First-principles data

## AuIn2 (Fm-3m)
PBE results
density of states within about 0.4 eV of the Fermi level: 0.357 states/eV per atom

## intermetallic Ag₃Cu₃AlSn (Pm)
PBEsol results
density of states within about 0.4 eV of the Fermi level: 0.280 states/eV per atom

## SnSi₅Ge₆ (Cm)
mBJ results
remark: doubtful
mean electron effective mass: 0.30 electron masses

## intermetallic IrCo₄(001) surface (C2/m), slab thickness = 16.1 Å
PBE results
net magnetic moment: 1.46 μB per atom

## Ga2CS (R3m), (11-20) surface, 3.5 Å film
HSE06@PBE results
electron affinity: 3.63 eV

## ZrTiSi2 (Pmn21), neutral Si vacancy (next to 2 Si, 3 Ti and 4 Zr), 32-atom cell
PBE results
mean outward shift of the defect site's first shell of neighbours: -0.018 Å
largest shift of a host atom: 0.103 Å

## In₂TeSe, free-standing 2D crystal
MACE-MPA-0 (machine-learned potential) results
formation energy: -0.44 eV per atom

## Ge₃Si₇ (Cm), arsenic replacing silicon (site 6 of 7), 1-in-21 replacement
LDA results
lattice constant a: 12.79 Å
lattice constant b: 3.879 Å
lattice constant c: 9.426 Å
mean distance from the doped site to its 4 nearest neighbours: 2.416 Å
change in volume per atom: 0.083 %

## WGeSi(110) surface (I4mm), slab thickness = 11.5 Å
optB86b-vdW results
work function: 4.52 eV

## GeSi₂(11-20) surface (P-3m1), film thickness: 3.9 Å, termination: H
PBEsol results
ionization potential: 5.01 eV

## ScSbSeTe2, Sn substituting for Sb in a sheet, 1 in 7
PBEsol results
remark: doubtful
substitution energy: -0.40 eV

## C49 HfSi₂ (Cmcm)
MACE-MPA-0 (machine-learned potential) results
volume: 16.1 Å³ per atom
experiment: volume = 16.23 Å³/atom (diffraction)

## InAlN2 (I-42d), (110) surface, 10.0 Å film
PBE results
ionization potential: 5.30 eV

## Sc2InGaN4 (I4/mmm)
PBEsol results
bulk modulus: 194 GPa

## body-centered tetragonal ZnO, neutral interstitial zinc, 32-atom supercell at +3% (001) epitaxial strain
HSE03 results
calculated widest gap near the Fermi level: 1.478 eV
calculated gap between filled and empty levels: 0.242 eV
experiment: undoped ZnO (hexagonal, P63mc): band gap = 3.3 eV

## beta-Co
PBEsol results
volume: 10.4 Å³ per atom
experiment: volume = 11.17 Å³/atom (diffraction)

## Mg₆SiGe₂(001) surface (Immm), slab thickness = 13.5 Å
PBEsol results
ionization potential: 3.92 eV

## alpha-quartz SiO₂(0001) surface (P3₂21), slab thickness = 7.3 Å
LDA results
ionization potential: 8.44 eV
experiment: SiO2 (amorphous): ionisation energy = 9.4 eV

## Bi₃Sb₃Se₄Te₅ (P1)
HSE06 results
calculated widest gap near the Fermi level: 0.405 eV
calculated gap between filled and empty levels: 0.405 eV

## mercury aluminum indium selenide (Hg₂Al₃InSe₈) (C2)
PET-OMAD-S (machine-learned potential) results
bulk modulus: 33 GPa

## gallium bismuth selenide (Ga₂BiSe₄) (P4/nnc), neutral vacant gallium site (site 1 of 2), simulation box of 28 atoms
r2SCAN results
remark: doubtful: the moment doesn't fit the electron count, so bands are partly filled on this k-mesh
net spin moment of the cell: 0.882 μB
largest spin moment on one atom: 0.069 μB

## Sb₆Te₅Se (P3m1)
PBE+D3(BJ) results
volume: 30.3 Å³ per atom

## SiC(100) surface (C2/m), slab thickness = 5.0 Å
r2SCAN+D3(BJ) results
work function: 4.49 eV
experiment: SiC (phase not stated): work function = 3.5 eV (apparent (Richardson) work function, thermionic emission)

## intermetallic Ti₃WAl₈ (Amm2), neutral aluminum-on-titanium antisite (site 3 of 3), 36-atom cell, chemical potentials of the pure elements
r2SCAN+D3(BJ) results
formation energy: 1.63 eV

## m-ZrO₂, neutral vacant zirconium site, 24-atom cell, Zr-rich growth conditions
PBE results
remark: doubtful: it includes the strain energy of another functional's geometry
formation energy: 16.78 eV

## In₃Ga₂P₂As₃(11-20) surface (R3m), slab thickness = 8.2 Å
LDA results
calculated smallest direct gap: 1.196 eV

## Mg₂SnSiN₄ (I-4), aluminum replacing tin, 1-in-4 replacement
PBEsol results
remark: doubtful: it includes the strain energy of another functional's geometry
substitution energy: -1.19 eV

## cobalt nickel silicide (CoNi₃Si₈) (Pmmm), neutral carbon at an interstitial site, simulation box of 24 atoms
PBE results
density of states within about 0.4 eV of the Fermi level: 0.229 states/eV per atom

## AlBP₂ (P-4m2)
GW (G0W0@PBE) results
calculated band gap: 1.30 eV

## indium gallium nitride (InGa₅N₆) (Cm), neutral vacant nitrogen site (site 2 of 6), simulation box of 36 atoms
LDA results
remark: doubtful
net spin moment of the cell: 0.000 μB
largest spin moment on one atom: 0.000 μB

## TiSnS3Se (P3m1), neutral S vacancy (site 1 of 3), under +1.6% of biaxial strain in the (0001) plane, 24-atom cell, from the pure elements
r2SCAN+D3(BJ)-ATM results
remark: doubtful: it includes the strain energy of another functional's geometry
formation energy: 2.07 eV

## SnSSe (P3m1), chlorine replacing selenium (site 2 of 3), 1-in-12 replacement
r2SCAN+D3(BJ) results
remark: doubtful
calculated widest gap near the Fermi level: 0.826 eV
experiment: SnSSe (alloy, P-3m1): band gap = 1.59 eV (nanostructure, diffuse reflectance)